Computed values

## tetragonal LiMgLaPd2 in I-4m2, #119, under uniaxial strain of +1.6% in the [100] direction
r²SCAN results
remark: without LO-TO splitting
top zone-centre optical mode: 375 1/cm

## β-Si3N4, under uniaxial strain of -2.25% in the [11-20] direction
GGA-PBEsol results
remark: without LO-TO splitting
top zone-centre optical mode: 1050 1/cm
measured: unstrained Si3N4 (beta, P63/m): highest zone-centre phonon = 1045 cm⁻¹ (ceramic, 300 K, micro-Raman)

## tetragonal FeNi3Al4 in P4/mmm, #123, (100) plane strained biaxially by -2.4%
r²SCAN results
remark: without LO-TO splitting
top zone-centre optical mode: 415 1/cm

## L11 PtPd in R-3m, #166
PET-OMAD-S (machine-learned potential) results
remark: without LO-TO splitting
top zone-centre optical mode: 219 1/cm

## monoclinic TiNbSe4 in P2/m, #10, (001) plane strained biaxially by +2%
r2SCAN+D3(BJ) results
remark: without LO-TO splitting
top zone-centre optical mode: 303 1/cm

## orthorhombic ordered SrTe0.25Se0.75 in Pmmm, #47
MACE-MPA-0 (machine-learned potential) results
remark: without LO-TO splitting
top zone-centre optical mode: 152 1/cm

## tetragonal MnGaAl in P42/mmc, #131
SevenNet-l3i5 (machine-learned potential) results
remark: without LO-TO splitting
top zone-centre optical mode: 359 1/cm

## tetragonal Zr3MoRu2 in P4/mmm, #123
HSE results
remark: without LO-TO splitting
top zone-centre optical mode: 278 1/cm

## Pb2AlTaO6 in R-3
HSE results
remark: without LO-TO splitting
top zone-centre optical mode: 844 1/cm

## orthorhombic Nb2ZnGa5 in Cmmm, #65
PET-MAD-S 1.6 (machine-learned potential) results
remark: without LO-TO splitting
top zone-centre optical mode: 262 1/cm

## monoclinic OsRuFe2P8 in C2/m, #12, under uniaxial strain of -1% in the [001] direction
r²SCAN results
remark: without LO-TO splitting
top zone-centre optical mode: 511 1/cm

## orthorhombic SrGa2S2Se2 in Cccm, #66
GGA-PBEsol results
remark: without LO-TO splitting
top zone-centre optical mode: 368 1/cm

## hexagonal Ba2Zn2SnAs in P-6m2, #187
GGA-PBEsol results
remark: without LO-TO splitting
top zone-centre optical mode: 202 1/cm

## monoclinic HfSn2PtS8 in C2/m, #12
PET-OMAD-S (machine-learned potential) results
remark: without LO-TO splitting
top zone-centre optical mode: 329 1/cm

## BiAsTe in C2/m, at 1 GPa
HSE06+D3(BJ) results
remark: without LO-TO splitting
top zone-centre optical mode: 231 1/cm

## tetragonal AuZn2Ga in P4/mmm, #123
HISS results
remark: without LO-TO splitting
top zone-centre optical mode: 206 1/cm